- C9H11ClN2O in P-1, #2: HISS (remark: doubtful) average electron effective mass 4.25 m_e
- D03 triiron aluminide, -2.4% uniaxial strain parallel to [111]: r2SCAN meta-GGA magnetization M 1.84 μ_B/atom; vs measured: unstrained Fe3Al (Fm-3m): saturation moment per atom = 1.3 μB
- TiFe2Al in P4/mmm, #123, ε_biax = -1.5% in the (100) plane: vdW-DF2 volume 12.7 Å3/atom
- Rb3ClBr2 in P-3m1, #164: HSEsol+SOC B_0 15 GPa
- hydrogen chloride in Fm-3m, #225, at 1.5 GPa: rev-vdW-DF2 volume 11.2 Å3/atom; vs measured: HCl (Cmc21) at ambient pressure: volume = 19.77 Å³/atom (diffraction)
- LiAgCrO4 in I-4, +3.6% uniaxial strain along [001], other dimensions held: DFT (PBEsol) theoretical E_g 1.55 eV
- niobium(IV) carbide in F-43m, #216: HISS B_0 236 GPa; vs measured: NbC (Fm-3m): bulk modulus = 281 GPa (powder, synchrotron X-ray diffraction in a diamond anvil cell to 38 GPa)
- CoPd2Ni6 in C2/m, #12: PET-OMat-S (machine-learned potential) (remark: without LO-TO splitting) highest-frequency Γ mode without LO–TO splitting 257 cm-1
- TiTa2SnS8 in P2/m, #10: HSE06+D3(BJ) volume 19.3 Å3/atom
- NaZn2AlSe4 in Ama2: r2SCAN meta-GGA average electron effective mass 0.16 m_e
- C7H5As in Pc, #7: HSE06+D3 volume 13.0 Å3/atom
- VMoPd8 in P4/m, on the lattice of VMoNi8: HSEsol theoretical E_g 0.00 eV
- Ba2CdWO6 in Fm-3m, on the lattice of Ba2ZnWO6: DFT (PBEsol) VRH Poisson's ratio 0.334, polycrystalline longitudinal elastic wave velocity v_l 6.079 km s⁻¹, transverse acoustic velocity v_T in polycrystalline form 3.036 km s⁻¹, Debye temperature Θ_D from the average sound velocity 428.7 K
- Ni2GeSi in P4/nmm, #129, ε_biax = +3% in the (001) plane, all other strains zero: r2SCAN meta-GGA (remark: doubtful) average DOS within approximately ±0.2 eV of the Fermi level 0.314 states/eV per atom, energy relative to the unstrained structure 21.17 meV/atom
- BaCa3Mg4P4H4 in I4mm, #107: PET-OMAD-S (machine-learned potential) ΔH_f -0.78 eV atom⁻¹
- Cd6SSeTe4 in Cm, #8: r2SCAN meta-GGA average electron effective mass 0.13 m_e
- TiNbSb in I4mm, #107: vdW-DF-cx Debye temperature Θ_D from the average sound velocity 401.2 K
- FeCo3Pd3 in Imm2, #44, at 8 GPa: v2-sregTM theoretical E_g 0.00 eV
- C12H12N2Te2 in P-1, at 2 GPa: r²SCAN+D3(BJ) longest C bond length in the first coordination shell 1.487 angstrom, change in cell volume -11.30 %
- LaFCl2 in P6_3/mmc, #194, ε_biax = +0.8% in the (0001) plane: r²SCAN+D3(BJ) energy relative to the unstrained structure 1.283 meV/atom, half-trace of the in-plane stress tensor (compression negative) 1.246 GPa
- Ta7Co in Im-3m, #229: r2SCAN meta-GGA average DOS within approximately ±0.2 eV of the Fermi level 0.997 states/eV per atom
- WSn3S4Se4 in Pm, #6: r²SCAN+rVV10 theoretical E_g 0.00 eV
- Mo4VN4 in I4/m, #87: DFT (PBEsol) volume 10.2 Å3/atom
- Sc3Au2Cu in P-3m1, #164: HSE06 hybrid DFT ΔH_f -0.68 eV atom⁻¹
- Sn2Sc2Te5 in P-3m1: LAK (remark: doubtful: it includes the strain energy of another functional's geometry) ΔH_f -0.69 eV atom⁻¹
- MnPb4 in Fmmm: SOGGA (remark: not the ground state) magnetization M 0.00 μ_B/atom
- SiC2N4 in Pn-3m: HSE06+BSE lowest direct exciton binding energy 2.096 eV, lowest optically allowed excitonic transition energy 4.165 eV, refractive index at λ = 589 nm from the Bethe–Salpeter equation 1.823
- Zr5Ge in P-62m, #189: HSE06 hybrid DFT theoretical E_g 0.00 eV
- Ca2LaScCu2Se6 in Pm, #6: r2SCAN meta-GGA (remark: doubtful) average electron effective mass 0.57 m_e
- Hf2ZrTiN4 in Pmmm, #47: MS1 theoretical E_g 0.00 eV
- Ba3HfMn2O9 in P-3m1, +1.5% shear strain between [0001] and [11-20]: DFT (PBEsol) magnetization M 0.00 μ_B/atom
- GdPdAl in P-62m: r2SCAN meta-GGA ΔH_f -0.85 eV atom⁻¹